Computed values

formula  symmetry  case  functional  remark  result  measured
CaMgIn  P$\bar{6}$2m  -  HSE06  doubtful  electronic DOS in a window of about ±0.2 eV centered on the Fermi energy 0.458 states/eV per atom  -
InAl3As3Sb  R3m  -  PET-OMAD-S (machine-learned potential)  -  bulk elastic modulus 58 GPa  -
NpS  Fm$\bar{3}$m  -  HSE06  -  net magnetization 1.9 Bohr magnetons per atom  -
La$_2$Pd$_3$PtAgGa$_3$  Cm  -  PET-OMat-S (machine-learned potential)  -  G$_{VRH}$ 13.15 GPa; Hill-averaged Young's modulus 37.60 GPa; highest phonon frequency at q = 0 for the cell used in the calculation 234.0 cm⁻¹; alloy formation enthalpy from the P$\bar{4}$m2 parent compounds La$_2$Pd$_4$AgGa$_3$ and La$_2$Pt$_4$AgGa$_3$ -3.374 meV per atom; Voigt-Reuss-Hill Poisson ratio ν$_{VRH}$ 0.430; v$_L$ (polycrystal) 3.429 km/s  -
In$_4$Ga$_3$P$_2$As$_5$  R3m  neutral $\mathrm{V_{In}}$ (site 2 of 4), simulation box of 42 atoms  r2SCAN  -  theoretical energy gap between occupied and unoccupied states 0.000 eV  -
YGa$_4$ScN$_6$  C2/m  -  PBEsol  -  average volume per atom 11 Å3/atom  -
Pb$_2$SnSe$_3$(010) surface  Cmmm  9.1 Å thin film  HSE06  -  theoretical min. direct gap 0.747 eV  Pb2SnSe3 (alloy, Fm-3m): band gap 0.1 eV (film, doped, 2 K, infrared Landau-level magneto-spectroscopy)
Y2AsTe  C2/m  -  MACE-MPA-0 (machine-learned potential)  -  average volume per atom 27 Å3/atom  -
BaTeS$_3$(001) surface  Pnma  16.5 Å thin film  HSE06  -  theoretical E$_{gap}$ 2.8 eV  -
YFeGe  I4/mmm  -  SevenNet-l3i5 (machine-learned potential)  without LO-TO splitting  highest optical phonon frequency at Γ 280 cm⁻¹  -
Fe$_5$Pt$_4$Pd  C2/m  neutral $\mathrm{Pt_{Fe}}$ (site 2 of 3), pure-element reservoirs, 30-atom supercell  LDA  doubtful: it includes the strain energy of another functional's geometry  E$_{form}$ -0.1 eV  -
HfGeO4  I41/a  -  r2SCAN+rVV10  -  average volume per atom 10 Å3/atom  volume 10.34 Å³/atom (diffraction)
Mn$_2$Fe$_2$Co(10$\bar{1}$1) surface  R$\bar{3}$m  8.4 Å thin film  r2SCAN  doubtful: the cell isn't fully relaxed  work function Φ 4.2 eV  -
Ag$_3$I$_2$ClBr$_6$  C2/m  -  PBEsol  -  polycrystalline transverse sound velocity 0.945 km/s; Debye temperature from elastic wave velocities 103.6 K  -
BaPd$_4$B  Pnma  neutral $\mathrm{V_{Ba}}$, simulation box of 24 atoms  MGGAC  -  electronic DOS in a window of about ±0.4 eV centered on the Fermi energy 0.290 states/eV per atom  -
SnWMoS$_6$  -  neutral $\mathrm{V_{S}}$ (next to 1 Sn and 2 W) in a sheet, pure-element reservoirs, 27-atom supercell  LDA  doubtful: it includes the strain energy of another functional's geometry  E$_{form}$ 2.4 eV  -
Ca2MnO4  Pbam  (010) surface, 4.6 Å film  PBEsol  -  specific surface energy 1.7 J m-2  -
ZrSn3S7Se  Pm  sheet, 1 layer  HSE06+D3  -  cleavage energy 0.2 J m-2  -
triclinic CaGe$_2$O$_5$  -  $\mathrm{Lu_{Ca}}$, site fraction 1/4  HSE06  -  theoretical largest energy gap near the Fermi level 4.102 eV; theoretical energy gap between occupied and unoccupied states 0.000 eV  -
SrAg8Ga4  C2/m  neutral Ag vacancy (14-fold site), 26-atom cell  r2SCAN  -  electronic DOS in a window of about ±0.4 eV centered on the Fermi energy 0.300 states/eV per atom  -
Cs$_2$TlCl$_5$  I4mm  neutral $\mathrm{V_{Cl}}$ (1-fold site), simulation box of 32 atoms  r2SCAN  -  theoretical largest energy gap near the Fermi level 2.085 eV; theoretical energy gap between occupied and unoccupied states 0.597 eV  -
Ta$_3$Nb$_4$N$_7$  P3m1  -  MACE-MPA-0 (machine-learned potential)  -  bulk elastic modulus 404 GPa  -
MgSn$_4$ZnO$_6$  -  neutral $\mathrm{Zn_{Sn}}$ (site 2 of 4) in a sheet, simulation box of 36 atoms  HSE03  doubtful  ionization potential 5.5 eV  -
Cr$_4$TiSe$_8$  P$\bar{3}$m1  -  PBEsol+DMFT  -  largest screened d-shell local moment in the paramagnetic phase 3.236 Bohr magnetons; largest equal-time local magnetic moment of any d shell 3.483 Bohr magnetons  -
MnFe$_2$Ge  I4/mmm  -  r2SCAN  -  electronic DOS in a window of about ±0.4 eV centered on the Fermi energy 0.990 states/eV per atom; spin polarisation of the electronic states near the Fermi level -17.02 %; largest on-site spin moment 2.274 Bohr magnetons  -
TiV$_2$(10$\bar{1}$0) surface  P6$_3$/mmc  13.0 Å thin film  r2SCAN+D3(BJ)  -  electronic DOS in a window of about ±0.2 eV centered on the Fermi energy 1.633 states/eV per atom  -
BaZnIn$_3$  I4mm  $\mathrm{Al_{Zn}}$, site fraction 1/5  PBEsol  -  electronic DOS in a window of about ±0.4 eV centered on the Fermi energy 0.340 states/eV per atom  -
Au$_8$InSn$_2$(100) surface  C2/m  7.4 Å thin film  LDA  doubtful: it includes the strain energy of another functional's geometry  specific surface energy 1.0 J m-2  -
Au$_2$C$_3$SeS$_2$  P$\bar{1}$  -  PET-OMAD-S (machine-learned potential)  -  average volume per atom 18 Å3/atom  -
Sc$_4$Ru$_3$Pd  P4/mmm  $\mathrm{Ag_{Pd}}$, site fraction 1/4  PBEsol  -  electronic DOS in a window of about ±0.4 eV centered on the Fermi energy 0.539 states/eV per atom  -
La$_3$CoGaS$_7$  P6$_3$  neutral $\mathrm{V_{S}}$ (site 3 of 3), pure-element reservoirs, 24-atom supercell  AM05  doubtful: it includes the strain energy of another functional's geometry  E$_{form}$ 2.9 eV  -
Al$_5$AsSb$_4$  Imm2  -  MS-PBEl  doubtful: it includes the strain energy of another functional's geometry  ΔH$_f$ -0.2 eV per atom  -